DFT results

Task: estimate the MS1 result for Cs2BaSrF6 (space group Fm-3m).
Answer: conduction-band effective mass 0.49 mₑ

Q: What does SevenNet-l3i5+D3(BJ) (machine-learned potential) give for TiSi3O8 (space group P-4)?
A: The average volume per atom is 17 Å^3/atom.

Task: estimate the DFT-HSE06 result for CuGa3As2Se2 (space group P-4m2) (at 3 GPa).
Answer: lattice constant a 3.939 angstrom, c lattice constant 11.18 angstrom, ρ 5.557 g/cm3, average nearest-neighbor distance 2.408 angstrom, min. Ga–1NN distance 2.416 angstrom and longest Ga–neighbour distance in the first coordination sphere 2.429 angstrom

Q: What does DFT-PBEsol give for orthorhombic CrB?
A: The polycrystalline shear wave velocity is 6.052 km s⁻¹ and the Debye temperature derived from elastic moduli is 989.7 K.

Q: What does HSE12 give for Cs2HgGeCl6 (space group Fm-3m)?
A: The calculated minimum direct band gap is 2.669 eV and the harmonic mean of the directional hole effective masses is 0.468 mₑ.

Q: What does optB88-vdW give for Zr2FeZn (space group P4/mmm) (remark: doubtful: it includes the strain energy of another functional's geometry)?
A: The heat of formation is -0.3 eV atom⁻¹.

Task: estimate the DFT (LDA) result for Ni2SnGe3 (space group Pn-3m) (remark: doubtful).
Answer: N(E) within ~0.4 eV of E_F 0.346 states/eV per atom

Q: What does N12 give for Rb2KTlCl4 (space group P2/m)?
A: The wavenumber of the lowest-lying optical phonon at the Brillouin zone centre (negative if imaginary) is -97.94 1/cm, the direction-averaged optical dielectric constant is 2.594 and the zero-frequency electronic refractive index (directional average) is 1.610.

Task: estimate the HISS result for Li2Al2SeS3 (space group C2).
Answer: average volume per atom 20 Å^3/atom

Q: What does DFT-HSE06 give for Pt7Ag (space group Fm-3m)?
A: The heat of formation is 0.0 eV atom⁻¹.

Q: What does DFT-PBEsol give for Au2AgAl (space group Cmmm)?
A: The heat of formation is -0.2 eV atom⁻¹.

Q: What does PET-OMat-S (machine-learned potential) give for rocksaline MgMoN2 (+2% uniaxial strain along [0001])?
A: The mean phonon thermal conductivity κ_ph at a temperature of 300 K is 45.98 W m-1 K-1, the κ_L perpendicular to c at room temperature is 58.09 W m-1 K-1, the c-axis lattice thermal conductivity at room temperature is 21.76 W m-1 K-1 and the average κ_L at room temperature (isotopically pure) is 54.52 W m-1 K-1.

Task: estimate the GLLB-SC result for In2AlN3 (space group P3m1) (-2% biaxial strain in the (0001) plane).
Answer: calculated minimum direct band gap 1.064 eV

Q: What does DFT-PBEsol give for Y2ZnAl3 (space group P3m1) (on the lattice of Y2ZnGa3)?
A: The ρ_0λ along c is 20.51 10⁻¹⁶ Ω m².

Q: What does G0W0+BSE give for NaLiTeO4 (space group I-4) (+1.6% uniaxial strain along [110])?
A: The binding energy E_b of the lowest-energy direct exciton is 2.677 eV, the first bright exciton energy E_X is 5.375 eV and the n(589 nm) with excitonic effects is 1.583.

Task: estimate the r2SCAN-L result for Nb2In (space group I4/mmm).
Answer: average volume per atom 19 Å^3/atom

Task: estimate the LAK result for CoPt2Ni (space group P2/m).
Answer: N(E) within ~0.2 eV of E_F 0.408 states/eV per atom, average electron speed at the Fermi level 5.957 10⁵ m/s, spin polarisation near the Fermi level -26.76 % and largest local spin magnetic moment μ_spin 2.151 Bohr magnetons

Task: estimate the HSE03 result for PtRh2Cu (space group Cmmm).
Answer: wavenumber of the lowest-lying optical phonon at the Brillouin zone centre (negative if imaginary) 98.13 1/cm

Q: What does DFT-HSE06 give for InSb (space group R-3m)?
A: The heat of formation is 0.0 eV atom⁻¹.
Measurements on InSb (F-43m) find a formation enthalpy of -30.5 kJ/mol.

Task: estimate the DD-r2SCANH result for GaAl2P3 (space group P3m1) (-1.6% uniaxial strain along [0001]).
Answer: calculated energy band gap 2.3 eV

Q: What does DFT-HSE06 give for ZrNi2Si2 (space group I4/mmm) (+2.4% biaxial strain in the (001) plane, other dimensions held) (remark: without LO-TO splitting)?
A: The highest optical phonon frequency at Γ is 447 1/cm.

Q: What does DFT-HSE06 give for MoNbCu3Al3 (space group P4mm)?
A: The heat of formation is 0.0 eV atom⁻¹.

Q: What does AM05 give for CdHg4SSeTe3 (space group Cm) (remark: doubtful: it includes the strain energy of another functional's geometry)?
A: The heat of formation is -0.2 eV atom⁻¹.

Task: estimate the M06-SX result for zinc-blende GaSb (space group F-43m) (-2% biaxial strain in the (001) plane).
Answer: calculated minimum direct band gap 1.151 eV, strain energy per atom 7.525 meV atom⁻¹ and mean in-plane stress σ_∥ (positive = tensile) -1.988 GPa
In the lab, unstrained GaSb (sphalerite, F-43m) shows a band gap of 0.72 eV (at Γ).

Task: estimate the DFT-HSE06 result for LaRu2B2 (space group Fddd).
Answer: Debye temperature derived from elastic moduli 382.1 K
Experimentally, LaRu2B2 (LaRu2B2-type orthorhombic, F222) has a Debye temperature of 343 K (ceramic, calorimetric, heat capacity).

Task: estimate the r2SCAN+SOC result for V2CuC (space group R3m) (on the lattice of V2RhC).
Answer: N(E) within ~0.2 eV of E_F 0.894 states/eV per atom and average electron speed at the Fermi level 2.396 10⁵ m/s

Task: estimate the HSEsol result for HfRuRhGa (space group F-43m) (+4.5% biaxial strain in the (001) plane) (remark: without LO-TO splitting).
Answer: highest optical phonon frequency at Γ 233 1/cm

Q: What does HSE12s give for SrCu2SiAs (space group I4mm)?
A: The N(E) within ~0.2 eV of E_F is 0.188 states/eV per atom.

Task: estimate the HSE06@PBE result for Rb2PtI6 (space group Fm-3m).
Answer: calculated energy band gap 1.0 eV
Experimentally, Rb2PtI6 (Fm-3m) has an optical gap of 1.33 eV (powder).

Task: estimate the DFT-r2SCAN result for LiTi2IO6 (space group R3).
Answer: heat of formation -2.2 eV atom⁻¹

Q: What does RS-DDH give for Cu2O (space group Pn-3m) (-1.5% biaxial strain in the (111) plane)?
A: The calculated minimum direct band gap is 1.533 eV.
In experiments on unstrained Cu2O (Pn-3m), the band gap is 2.17 eV (300 K, direct).

Task: estimate the SevenNet-l3i5 (machine-learned potential) result for Mo2Al3 (space group C2/m) (remark: doubtful: it relaxed to a cell whose proportions differ from the given one's by over 8%).
Answer: heat of formation -0.3 eV atom⁻¹